{"formula": "S4TeZr", "sg": "#10", "case": "2D sheet, 1 ML", "xc": "EV93", "calculated band gap [eV]": 1.36}
{"formula": "Mo6Ti", "sg": "#69", "xc": "DFT (r2SCAN)", "calculated band gap [eV]": 0.00}
{"formula": "Co2SnZr2", "sg": "#65", "xc": "PBEsol+DMFT", "calculated band gap [eV]": 0.00}
{"formula": "Au2S4SnSr", "sg": "#23", "xc": "r2SCAN0", "calculated band gap [eV]": 2.85}
{"formula": "Be2S3TeZn2", "sg": "#8", "xc": "mTASK", "calculated band gap [eV]": 2.64}
{"formula": "As2Mo", "sg": "#12", "case": "(110) facet, thickness t = 9.1 Å", "xc": "DFT (PBEsol)", "calculated band gap [eV]": 0.00, "expt.": "bulk As2Mo (C2/m): band gap = 0 eV (a metal, no gap)"}
{"formula": "MgRhZr", "sg": "#129", "case": "(100) facet, thickness t = 9.7 Å", "xc": "hybrid DFT (HSE06)", "calculated band gap [eV]": 0.00}
{"formula": "CdAt2", "sg": "R-3m", "case": "sheet, 4 layers", "xc": "HSE06+D3", "calculated band gap [eV]": 2.35}
{"formula": "Cs2CaI4", "sg": "I4/mmm", "case": "(100) surface, 15.1 Å film", "xc": "hybrid DFT (HSE06)", "calculated band gap [eV]": 4.51}
{"formula": "RbNaS", "sg": "P4/nmm", "case": "(100) surface, 7.0 Å film", "xc": "DFT (r2SCAN)", "calculated band gap [eV]": 2.17}
{"formula": "IrCoPtAl", "sg": "P4mm", "xc": "HISS", "calculated band gap [eV]": 0.00}
{"formula": "CaNiO", "sg": "#131", "xc": "TM", "calculated band gap [eV]": 0.00}
{"formula": "Ag4AuBa5", "sg": "#123", "case": "(110) facet, thickness t = 8.5 Å", "xc": "hybrid DFT (HSE06)", "calculated band gap [eV]": 0.00}
{"formula": "Br5Cs2FRe", "sg": "#107", "case": "(100) facet, thickness t = 7.5 Å", "xc": "hybrid DFT (HSE06)", "remark": "not the ground state", "calculated band gap [eV]": 2.86}
{"formula": "MgNi2P2", "sg": "#139", "case": "(100) facet, thickness t = 7.6 Å", "xc": "hybrid DFT (HSE06)", "calculated band gap [eV]": 0.00}
{"formula": "Hg3MgS4", "sg": "#215", "xc": "hybrid DFT (HSE06)", "calculated band gap [eV]": 1.37}
{"formula": "RhTi3", "sg": "#63", "case": "(001) facet, thickness t = 4.4 Å", "xc": "vdW-DF3-opt1", "calculated band gap [eV]": 0.00}
{"formula": "La2CrO6", "sg": "C2/c", "xc": "GW (G₀W₀@PBEsol)", "calculated band gap [eV]": 4.43, "expt.": "band gap = 2.39 eV (powder, diffuse reflectance absorption edge)"}
{"formula": "N3RuTa2", "sg": "#189", "case": "(10-10) facet, thickness t = 8.9 Å", "xc": "r2SCAN+SOC", "calculated band gap [eV]": 0.00}
{"formula": "HfTiPt2Se8", "sg": "C2", "case": "sheet, 2 layers", "xc": "rVV10", "remark": "doubtful: the k-points may have missed a band edge, or a crossing of bands", "calculated band gap [eV]": 0.66}
{"formula": "Ir5PtSc6", "sg": "#65", "case": "(010) facet, thickness t = 13.3 Å", "xc": "HISS", "calculated band gap [eV]": 0.00}
{"formula": "BiCa2OSbSr2", "sg": "#107", "case": "(100) facet, thickness t = 9.5 Å", "xc": "DFT-LDA", "calculated band gap [eV]": 0.47}
{"formula": "NiPd3Si2Y4", "sg": "#8", "xc": "MS-B86bl", "calculated band gap [eV]": 0.00}
{"formula": "NbW4Mo", "sg": "C2/m", "case": "(100) surface, 3.9 Å film", "xc": "hybrid DFT (HSE06)", "calculated band gap [eV]": 0.00}
{"formula": "YPtAg2", "sg": "I4/mmm", "xc": "hybrid DFT (HSE06)", "calculated band gap [eV]": 0.00}
{"formula": "AsCa2Cs2Sb", "sg": "#99", "xc": "mBJ", "calculated band gap [eV]": 2.45}
{"formula": "Al2Ir2NiRu3", "sg": "#123", "case": "(110) facet, thickness t = 5.8 Å", "xc": "hybrid DFT (HSE06)", "calculated band gap [eV]": 0.00}
{"formula": "As7SbSc6Y2", "sg": "#44", "xc": "hybrid DFT (HSE06)", "calculated band gap [eV]": 0.00}
{"formula": "Ag4Au5Ge", "sg": "#123", "case": "(101) facet, thickness t = 8.6 Å", "xc": "r2SCAN+SOC", "calculated band gap [eV]": 0.00}
{"formula": "AgAl6Cu4Ni", "sg": "#139", "xc": "DFT (PBEsol)", "calculated band gap [eV]": 0.00}
{"formula": "HfZrO4", "sg": "I41/amd", "case": "(110) surface, 3.6 Å film", "xc": "HSE12s", "calculated band gap [eV]": 5.28}
{"formula": "CdNa2O4Ti", "sg": "#82", "case": "(100) facet, thickness t = 5.1 Å", "xc": "DFT (r2SCAN)", "calculated band gap [eV]": 2.81}